DFT results

[HSE06] GaAl4N2P3 in I-4m2: calculated smallest direct gap = 0.575 eV
[GW (G₀W₀@r²SCAN)] K2CuIrH6 in P-3m1, -0.5% biaxial strain in the (0001) plane: calculated smallest direct gap = 3.324 eV
[QSGW] Ga2AlN3 in P3m1, at 5 GPa: calculated smallest direct gap = 4.731 eV; vs observed: Ga2AlN3 (alloy, P63mc): band gap 4.09 eV (film, photoluminescence peak)
[WC] Ga2AlP3 in I-4m2: calculated smallest direct gap = 1.708 eV
[r²SCAN0] MgCd2Se2Te in Cm: calculated smallest direct gap = 2.755 eV
[HISS] Hg2Zn3SSe4 in R3m: calculated smallest direct gap = 1.284 eV
[PBEsol+D3] α-cadmium diphosphide, -1.5% uniaxial strain along [010], other dimensions held: calculated smallest direct gap = 1.829 eV; vs observed: unstrained CdP2 (P43212): band gap 2.02 eV (single crystal, 293 K)
[GLLB-SC] Na2TaBiO6 in R3, -0.8% biaxial strain in the (0001) plane: calculated smallest direct gap = 3.397 eV
[PBEsol] CdPbTeO6 in P312, on the lattice of CdSnTeO6: calculated smallest direct gap = 1.186 eV
[r2SCAN] Rb3RhH6 in Fm-3m, -2.4% uniaxial strain along [110], other dimensions held: calculated smallest direct gap = 3.469 eV
[DD-r²SCANH] tin(IV) sulfide (SnS2) in I-42d: calculated smallest direct gap = 3.478 eV; vs observed: SnS2 (CdI2 type (C6), P-3m1): smallest direct gap 2.88 eV (direct transition, optical absorption)
[HISS] Al5N2P3 in R3m, -1.6% uniaxial strain along [11-20]: calculated smallest direct gap = 1.001 eV, energy relative to the unstrained cell = 2.121 meV/atom, uniaxial stress, positive in tension = -2.710 GPa
[r2SCAN] CaIn2SnO6 in R3, at 12 GPa: calculated smallest direct gap = 2.903 eV
[HSE06] filled beta-cristobalite-type CsTaN2 in Fd-3m: calculated smallest direct gap = 3.155 eV; vs observed: band gap 2.2 eV (powder, diffuse reflectance)
[r2SCAN] BaSrSbCl in R3m: calculated smallest direct gap = 1.444 eV
[evGW@r²SCAN] RbLiGeF6 in P312: calculated smallest direct gap = 12.65 eV
[GW (G₀W₀@r²SCAN)] Sc2InAlN4 in P4mm: calculated smallest direct gap = 1.660 eV
[HSE06] MgTl2SiSe4 in I-42m: calculated smallest direct gap = 1.278 eV, hole mass (harmonic mean over directions) = 0.581 m_e
[r²SCAN+D3(BJ)] LaH2I in R-3m, +3% shear strain between [11-20] and [1-100]: calculated smallest direct gap = 2.944 eV
[DD-r²SCANH] SrCaO4 in C2: calculated smallest direct gap = 7.479 eV
[PBEsol] KSr2O6I in R-3, -0.75% biaxial strain in the (11-20) plane: calculated smallest direct gap = 3.200 eV
[HSE06] Li2GaO2F in P-3m1, on the lattice of Li2AlO2F: calculated smallest direct gap = 7.092 eV
[CAM-B3LYP] PbSnSSe in R3m, at 1 GPa (remark: doubtful: it relaxed to a cell whose proportions differ from the given one's by over 8%): calculated smallest direct gap = 3.120 eV
[AM05] Mg5ZnS2Te4 in P3m1, +2.4% biaxial strain in the (0001) plane, other dimensions held: calculated smallest direct gap = 1.677 eV
[HSE06] CsHF in C2/m, at 1.5 GPa: calculated smallest direct gap = 7.330 eV
[HSE06] Al5P2As3 in I-4m2, -2% biaxial strain in the (110) plane: calculated smallest direct gap = 2.070 eV
[HSE06] MgCd2ZnTe4 in P-42m: calculated smallest direct gap = 2.011 eV, hole mass (harmonic mean over directions) = 0.281 m_e
[HSEsol] H2AlBr5 in P1: calculated smallest direct gap = 5.532 eV
[HSE06] Cs2KOBr in P4/mmm, on the lattice of Cs2KOI: calculated smallest direct gap = 1.474 eV
[rVV10] ScBiO2I2 in P4mm, on the lattice of YBiO2I2: calculated smallest direct gap = 1.762 eV
[LDA] Cd2SnO4 in C2/m: calculated smallest direct gap = 0.760 eV
[HSE06] BaCaSe2 in R-3m, on the lattice of BaCaTe2: calculated smallest direct gap = 3.055 eV